SevenNet-l3i5 (machine-learned potential) gives Ag<sub>4</sub>OI<sub>2</sub> (I4/mmm) an elastic stiffness coefficient c<sub>44</sub> of 5.20 GPa. PBEsol predicts that Li<sub>6</sub>SbBi (R-3m) has a θ<sub>D</sub> from elastic constants of 305.3 K. PBE predicts that fluorite-type barium difluoride ((110) biaxial strain, ε<sub>∥</sub> = -3%, ε<sub>⊥</sub> = 0) (remark: doubtful) has a strain energy per atom of 17.27 meV per atom. PBE predicts that MgZn<sub>5</sub>O<sub>6</sub> (Cm) (ε<sub>biax</sub> = +1.6% in the (001) plane) has an electron band mass of 0.18 m_0. PBEsol predicts that RbCl (rubidium chloride) (Pm-3m) (ε<sub>biax</sub> = +0.5% in the (110) plane) (remark: without LO-TO splitting) has a highest optical phonon frequency at Γ of 103 cm⁻¹. Measurements on RbCl (Fm-3m) find a highest zone-centre phonon of 118 cm⁻¹ (film, far-infrared transmission). LDA gives Sn<sub>3</sub>GeO<sub>8</sub> (C2/m) (ε<sub>biax</sub> = +4.5% in the (010) plane) an electron band mass of 0.15 m_0. PET-MAD-S 1.6 (machine-learned potential) predicts that GaB<sub>4</sub>N<sub>3</sub>As<sub>2</sub> (R3m) has a V/N of 10.2 A^3/atom. HSE06 gives cubic BaTiO3 (Pm-3m) (+5.4% shear strain between [001] and [110]) a calculated lowest direct bandgap of 2.983 eV. When unstrained BaTiO3 (Pm-3m) is measured, the band gap is 3.41 eV (thermal gap from high-temperature equilibrium conductivity (above 600 C), conductivity minimum vs PO2). PET-OMat-S (machine-learned potential) gives Al<sub>2</sub>NP (P3m1) (+6.75% shear deformation between [0001] and [1-100]) (remark: without LO-TO splitting) a highest optical phonon frequency at Γ of 624 cm⁻¹. vdW-DF-cx gives SnSSe (P6<sub>3</sub>mc) a V/N of 24.4 A^3/atom. PBEsol gives Sn<sub>4</sub>Ge<sub>3</sub>Si<sub>5</sub> (Cm) (ε<sub>biax</sub> = +1% in the (100) plane) a longest Ge bond length in the first coordination shell of 2.677 angstrom and a lattice strain Δd/d<sub>0</sub> of the (100) planes of -0.929 %. PET-OMAD-S (machine-learned potential) gives Sn2GeC (P3m1) a bulk modulus B<sub>0</sub> of 73 GPa.